Calculations on trigonal CoNiSn₂ [P-3m1, no. 164] with GGA-PBEsol yield a bulk modulus B0 of 134 GPa. With GGA-PBEsol, we obtain for trigonal HfTi₂SiC₄ [P3m1, no. 156] a calculated smallest direct gap of 0.803 eV. Calculations on NaAu3TiS4 [P-43m] with PET-MAD-S 1.6 (machine-learned potential) (remark: without LO-TO splitting) yield a highest phonon wavenumber at q = 0 (without LO–TO splitting) of 377 cm-1. Calculations on cubic YbNi₄Cd [F-43m, no. 216] (-3% biaxial strain in the (111) plane) with HSE yield a DOS near EF (about ±0.2 eV) of 0.538 states/eV per atom, an E_strain of 19.27 meV/atom and an average in-plane normal stress (+ tensile, − compressive) of -7.790 GPa. In the lab, PtTe2 (P-3m1) shows a volume of 24.43 Å³/atom (diffraction). Calculations on 1T-PtTe₂ with r2SCAN+D3(BJ) yield a cell volume per atom of 24.7 Å^3/atom. Calculations on tetragonal Cs₅HBr₄ [I4/m, no. 87] with optPBE-vdW yield a cell volume per atom of 46.3 Å^3/atom. With HLE17, we obtain for Al3PAs2 [P3m1] an electron effective mass m* of 0.39 mₑ. With GGA-PBEsol, we obtain for hexagonal Al₄Pt₂GaSi [P-6m2, no. 187] a DOS near EF (about ±0.2 eV) of 0.280 states/eV per atom. Calculations on tetragonal Ti₄SnGeAs₂Te₄ [I-42m, no. 121] (at 4.5 GPa) with DFT-LDA yield a cell volume per atom of 18.7 Å^3/atom. Experiment gives AuCN (P6mm) a density of 7.14 g/cm³ (293 K). Calculations on rhombohedral AuCN [R3m, no. 160] with HSE06+D3 yield a volumetric mass density of 5.950 g cm⁻³, an avg. NN distance rNN of 1.413 Å, a unit cell dimension a of 6.524 Å, a c lattice constant of 5.065 Å and an average nearest-neighbor distance at the 2-coordinate Au site of 1.954 Å. With HSE, we obtain for rhombohedral FrRb₂Ag₃Bi₂ [R-3m, no. 166] (remark: without LO-TO splitting) a highest phonon wavenumber at q = 0 (without LO–TO splitting) of 169 cm-1. With HSE, we obtain for hexagonal Ru₃Al₅ [P-6m2, no. 187] a lowest zone-center optical phonon frequency (negative if imaginary) of 57.22 cm-1. Calculations on trigonal Nb₄CN₃ [P-3m1, no. 164] with r²SCAN yield a phonon resistivity ρph perpendicular to c at T = 300 K of 22.11 uOhm cm, a phonon contribution to the c-axis resistivity at 300 K of 53.75 uOhm cm, an electron-phonon coupling strength λ of 0.312 and an electronic mean free path at T = 300 K of 8.455 nm. Calculations on tetragonal KAgAl₂S₄ [I-42m, no. 121] with HSE yield an isotropic shear modulus μ (Hill approximation) of 7.93 GPa, an aggregate Young's modulus Y (VRH) of 22.65 GPa, a C11 of 62.06 GPa, a C12 of 50.68 GPa, a C13 of 38.63 GPa and a C33 of 89.60 GPa. Calculations on monoclinic Na₂YBiTe₄ [P2/m, no. 10] with DFT-LDA (remark: doubtful) yield an electron effective mass m* of 0.18 mₑ. Calculations on monoclinic Sc₆SiGe₂Se₃ [C2/m, no. 12] with HSE yield a formation energy per atom of -1.38 eV per atom. With MS1, we obtain for cubic Ba₂CrNbO₆ [Fm-3m, no. 225] (remark: not the ground state) an electron effective mass m* of 0.63 mₑ. Calculations on monoclinic B₂Al₂NAs₃ [C2, no. 5] with HSE yield a formation energy per atom of -0.27 eV per atom. With EAM (force field), we obtain for PtCu3 [Cmmm] (remark: doubtful: it relaxed to a cell whose proportions differ from the given one's by over 8%; without LO-TO splitting) a highest phonon wavenumber at q = 0 (without LO–TO splitting) of 278 cm-1. Calculations on CaZnTeO5 [C2/c] with r²SCAN yield a formation energy per atom of -1.90 eV per atom. Calculations on trigonal Ti₂SnO₆ [P-31m, no. 162] with M08-SO yield a calculated bandgap of 6.77 eV. With HSE, we obtain for rhombohedral MoCl₃ [R-3c, no. 167] (remark: not the ground state; doubtful: two programs disagree under PBEsol) a maximum spin magnetic moment on a single atom of 2.343 μ_B. With MS1, we obtain for rhombohedral Ti₂PdAl₃ [R-3m, no. 166] a DOS near EF (about ±0.2 eV) of 0.498 states/eV per atom, a DOS spin polarization near EF of -8.29 % and a maximum spin magnetic moment on a single atom of 0.859 μ_B. With GGA-PBEsol, we obtain for HfNbWC2 [R3m] a C33 of 481.1 GPa, a C44 of 143.7 GPa, an isotropically averaged Drude plasma energy of 4.283 eV, a bare in-plane plasma frequency ωp,ab of 4.189 eV, a Drude plasma frequency for light polarized along c of 4.466 eV and a ρ × λ (directional average) of 16.06 10⁻¹⁶ Ω m². Calculations on rhombohedral MgS₂ [R-3m, no. 166] with r²SCAN yield a cell volume per atom of 20.5 Å^3/atom. Calculations on rhombohedral CaZn₃O₄ [R3m, no. 160] with GGA-PBEsol yield a lowest zone-center optical phonon frequency (negative if imaginary) of 36.76 cm-1. With PET-MAD-S 1.6 (machine-learned potential), we obtain for rhombohedral InGa₅ScP₇ [R3m, no. 160] a formation energy per atom of -0.56 eV per atom. With GGA-PBEsol, we obtain for cubic Ba₂LuAsO₆ [Fm-3m, no. 225] (remark: without LO-TO splitting) a highest phonon wavenumber at q = 0 (without LO–TO splitting) of 731 cm-1. Calculations on rhombohedral Hg₅S₃Te₂ [R3m, no. 160] with r²SCAN yield a formation energy per atom of -0.18 eV per atom. With r²SCAN, we obtain for rhombohedral Ga₃AlB₃N₇ [R3m, no. 160] (at 4 GPa) a calculated bandgap of 3.23 eV. With PET-MAD-S 1.6+D3(BJ) (machine-learned potential), we obtain for Ga2AlP3 [P3m1] a cell volume per atom of 20.0 Å^3/atom. Calculations on Ca2CdP2 [P3m1] with SCAN yield a formation energy per atom of -1.03 eV per atom.